Calculated properties

4H-metallic silver (P6_3/mmc, No. 194), [11-20] axis strained uniaxially by +2.4%
functional: TM
mean atomic volume: 16.9 Å^3/atom
expt.: unstrained Ag (P63/mmc): volume 18.04 Å³/atom (diffraction)